First-principles data

[r²SCAN-L] Mo3TiSi2C6 in P3m1, no. 156, uniaxial ε_[0001] = +1.5%, ε⊥ = 0: calculated bandgap = 0.00 eV
[r²SCAN] Zn5Zr in Cmmm, no. 65: mean atomic volume = 15.6 A^3/atom
[r²SCAN+rVV10] TlAgS in P4/nmm, no. 129: ΔEf = -0.30 eV/atom; vs measured: TlAgS (phase not stated): formation enthalpy -72.9 kJ/mol (298 K, EMF)
[r²SCAN+D3(BJ)] SeIBr in P1, no. 1: highest Γ-point phonon frequency of the simulation cell = 262.2 cm^-1
[r²SCAN] MoVNb4 in P-3m1, no. 164: density of states within about 0.2 eV of the Fermi energy = 1.259 states/eV per atom, direction-averaged ωp = 6.455 eV, ωp (basal plane) = 6.434 eV, free-carrier plasma energy in the c direction = 6.496 eV, ρ0λ averaged over transport directions = 6.231 10⁻¹⁶ Ω m², resistivity–mean free path product in the basal plane = 6.345 10⁻¹⁶ Ω m²
[rVV10] Pt2Si2S5O in Cm, no. 8: mh* (harmonic average over directions) = 1.287 m_e, G_VRH = 13.93 GPa, VRH Young's modulus = 36.53 GPa, highest Γ-point phonon frequency of the simulation cell = 545.5 cm^-1, Poisson's ratio (Voigt–Reuss–Hill average) = 0.311
[r²SCAN50] In3AlP3Sb in Pmm2, +3% biaxial strain in the (100) plane: calculated bandgap = 2.96 eV
[LDA] Sc2PBi in P63/mmc, no. 194 (remark: doubtful: it relaxed to a cell whose proportions differ from the given one's by over 8%): ΔEf = -1.20 eV/atom
[r²SCAN+rVV10] Mo4TeSSe6 in Cm, no. 8: mh* (harmonic average over directions) = 0.964 m_e, E_mix (ref. Mo2SSe3 and Mo2TeSe3, both C2/m) = 2.641 meV per atom
[r²SCAN] orthorhombic Cu2GeSe3, under biaxial strain of -0.5% in the (001) plane: d_max from Ge to its first coordination shell = 2.502 angstrom, out-of-plane strain normal to (001) = 0.623 %
[r²SCAN] Ge3Si in P3m1, no. 156, under biaxial strain of +1% in the (0001) plane: mean atomic volume = 22.4 A^3/atom
[LDA] IrTaGe in P-62m, no. 189: calculated bandgap = 0.00 eV; vs measured: IrTaGe (cubic half-Heusler (LiAlSi-type), F-43m): band gap 1.64 eV (ceramic, 300 K, UV-vis diffuse reflectance)
[r²SCAN] ZnSrAs in C2/m, no. 12 (remark: without LO-TO splitting): highest-frequency Γ mode without LO–TO splitting = 194 cm^-1
[rev-vdW-DF2] fluorite-type SrCl2 in Fm-3m, -0.8% uniaxial strain along [110]: mean atomic volume = 28.5 A^3/atom; vs measured: unstrained SrCl2 (Fm-3m): volume 28.23 Å³/atom (diffraction)
[r²SCAN] Ga2SeTe2 in Cc, no. 9: ΔEf = -0.50 eV/atom
[PBEsol] ZrSbSe in Immm, no. 71: mean atomic volume = 22.6 A^3/atom
[WC] NbAlSrBaO6 in F-43m, no. 216: calculated bandgap = 3.03 eV
[LDA] InGaSeTe in P3m1, -1.5% biaxial strain in the (0001) plane: ΔE vs. the undeformed cell = 3.535 meV per atom, direction-averaged in-plane stress σip (positive for tension) = -1.280 GPa
[SOGGA] TaYO4 in Cmc21, no. 36: CBM effective mass = 1.71 m_e
[PBEsol] SnCuScMg in F-43m, no. 216: electron-phonon resistivity at 300 K = 30.0 μΩ cm
[DD-RSH-CAM] Zn2SrF6 in P-31m, no. 162: calculated bandgap = 11.70 eV
[HSE06] hcp Au in P63/mmc: density of states within about 0.4 eV of the Fermi energy = 0.282 states/eV per atom
[HSE06] SnCoLa3 in Pm-3m, no. 221: calculated bandgap = 0.00 eV
[PBEsol+DMFT] Ni2RuFeY4 in I4/mmm, no. 139: maximum PM-phase persistent d-shell moment = 1.207 μ_B, maximum instantaneous local moment of a d shell = 2.048 μ_B, m*/m_band = 1.677